MoFeB (Pnma) by r²SCAN → shear modulus μ 160 GPa, Young's modulus of elasticity 398 GPa
dicalcium ferrite (Ca2Fe2O5) (Pbam) by r2SCAN+U → net magnetization 0.00 μ_B/atom
CuCrF6 (P-31c) by r2SCAN+U → D_calc 4.48 g/cm³, decomposition energy (negative if stable) 19 meV per atom
Mn(CN)2 (P42nm) by a study of an altermagnet's splitting in HSE06 (with r2SCAN's k-mesh correction) → HSE06-calculated average altermagnetic (AM) splitting of opposite-spin bands 0.010 eV
NaCl-type iron mononitride by r²SCAN → V/N 9.4 Å3/atom [measured: FeN (F-43m): volume 9.99 Å³/atom (diffraction)]
FeRh8 (P-3m1) by r²SCAN (remark: the magnetic order is undecided) → net magnetization 0.38 μ_B/atom
NaCr3O8 (C2/m) by GGA-PBE → computed direct gap Eg^dir 0.89 eV
Zr4CuP5 (P-3m1) by r²SCAN → net magnetization 0.00 μ_B/atom
sodium carbonate (Na2CO3) (P-1) by GGA-PBE → shear modulus μ 15.9 GPa, Young's modulus of elasticity 42 GPa
Rb3Mg2Cl2F9 (I4/mmm) by r2SCAN+rVV10 → V/N 15.5 Å3/atom
Lu2Cd3S6 (C2/m) by r2SCAN+rVV10 → shear modulus μ 32 GPa, Young's modulus of elasticity 81 GPa
NaSnF3 (R-3) by r²SCAN → D_calc 3.43 g/cm³, decomposition energy (negative if stable) 27 meV per atom, cohesive energy Ec 4.03 eV per atom
Li2Rh4Sn3 (R-3m) by r²SCAN → net magnetization 0.00 μ_B/atom
Na2RaCdAs2 (Pmc21) by r2SCAN+rVV10 → bulk modulus K 30 GPa
CsRaBiThO6 (F-43m) by HSE → computed VBM–CBM gap 3.06 eV
Mg2PtSi (P63/mmc) by GGA-PBE → D_calc 6.55 g/cm³, decomposition energy (negative if stable) -71 meV per atom, cohesive energy Ec 3.88 eV per atom, total DOS at the Fermi energy 0.24 per eV per atom
In3SbAs2 (Imm2) by HSE → computed direct gap Eg^dir 0.13 eV
CdZnCl4 (P2/m) by r2SCAN+rVV10 → D_calc 3.60 g/cm³, decomposition energy (negative if stable) 16 meV per atom, cohesive energy Ec 2.79 eV per atom
Ir2As (Fm-3m) by r²SCAN → V/N 15.7 Å3/atom
NaTl2MoF6 (Fm-3m) by r²SCAN → D_calc 6.70 g/cm³, cohesive energy Ec 4.09 eV per atom [measured: density 6.45 g/cm³ (elpasolite, powder)]
Li7Co3O8(O2) (C2/m) by r2SCAN+U → computed direct gap Eg^dir 1.54 eV
CuB2PS2 (Cc) by r2SCANh → E_f -0.34 eV per atom
RbAlSiO4 (P63) by r2SCAN+rVV10 → net magnetization 0.00 μ_B/atom
lead bromide (PbBr2) (P63/m) by r²SCAN → E_f -1.06 eV per atom [measured: PbBr2 (Pnma): formation enthalpy -66 kcal/mol (298 K)]